| compound | space group | case | functional | calculated Eg (direct) [eV] | lab value |
|---|---|---|---|---|---|
| MgZnSeTe | R3m | - | PBE0@PBE | 3.170 | - |
| Hf2ZrSiO8 | #44 | - | DFT (PBEsol) | 2.574 | - |
| 8H-SiC | #186 | uniaxial strain ε = -0.75% along [11-20] | hybrid DFT (HSE06) | 3.830 | unstrained SiC (cubic, F-43m): smallest direct gap = 6.0 eV (300 K) |
| Na6Se2O8FCl | Fm-3m | - | hybrid DFT (HSE06) | 5.838 | - |
| ScSbSeTe2 | - | sheet, -1.2% biaxial strain in its plane | hybrid DFT (HSE06) | 1.472 | - |
| La3BePS4 | #215 | biaxially strained by +3.6% in the (111) plane, cell otherwise fixed | DFT (PBEsol) | 1.559 | - |
| YLaNa2O4 | #12 | uniaxial strain ε = -1% along [100] | DFT (r2SCAN) | 4.695 | - |
| Pb4AgO4Cl | #85 | -2.25% equibiaxial strain in (001) | rev-vdW-DF2 | 2.476 | - |
| SiO2 | P213 | - | HSE06@PBE | 7.409 | SiO2 (P42/mnm): optical gap = 8.75 eV (single crystal, 290 K, optical absorption threshold) |
| Cd2SSe | P3m1 | - | PBEsol0 | 2.248 | - |
| ordered Li4Si0.5Ge0.5O4 | #38 | +1.6% strain along [010], no Poisson relaxation | GLLB-SC | 7.797 | - |
| rutile TiO2 | #136 | - | GW (G₀W₀@PBE) | 3.180 | smallest direct gap = 3.2 eV (rutile) |
| In2Al2S3Se | Pm | +1.5% biaxial strain in the (010) plane | GW (G₀W₀@PBE) | 2.717 | - |
| Bi2Se2Te | - | freestanding sheet, biaxial in-plane strain ε = +0.75% | PBEsol+D3(BJ) | 1.350 | - |
| GeSiN2O | #9 | - | HSEsol | 5.211 | - |
| ordered Cd0.5Zn0.5F2 | #65 | uniaxial strain ε = -2% along [100] | rSCAN | 3.778 | - |